Computed values

Crystal & Symmetry & System & Method & Result & measured \\
\hline
ordered In$_{0.5}$Al$_{0.5}$Sb & P$\bar{4}$m2 & at 3 GPa & M06-SX & theoretical minimum direct energy gap 1.742 eV & - \\
SrSn$_2$Te$_3$ & P$\bar{3}$m1 & on the lattice of CaSn2Te3 & DFT-HSE06 & theoretical minimum direct energy gap 0.962 eV & - \\
Ta2ScLaO8 & #5 & -2% biaxial strain in the (100) plane & DFT-PBEsol & theoretical minimum direct energy gap 3.736 eV & - \\
K$_2$NaNbSe$_4$ & I$\bar{4}$2m & - & DFT-HSE06 & theoretical minimum direct energy gap 2.385 eV; harmonic mean of the directional hole effective masses 0.872 mₑ & - \\
ordered Mg$_{0.25}$Zn$_{0.75}$S & P$\bar{4}$3m & -1.5% biaxial strain in the (001) plane & M06-HF & theoretical minimum direct energy gap 8.472 eV & Mg0.25Zn0.75S (alloy, P63mc): band gap = 3.95 eV (film, 300 K, optical transmission) \\
ordered Si$_{0.5}$Ge$_{0.5}$ & P6$_3$mc & +0.5% biaxial strain in the (10-10) plane & DFT (LDA) & theoretical minimum direct energy gap 0.784 eV & - \\
WZ gallium(III) arsenide & - & -0.5% biaxial strain in the (11-20) plane & SCAN0 & theoretical minimum direct energy gap 2.132 eV & unstrained GaAs (cubic, F-43m): band gap = 1.35 eV \\
TaPO$_5$ & P4/nmm & at 5 GPa & DFT-HSE06 & theoretical minimum direct energy gap 5.966 eV & - \\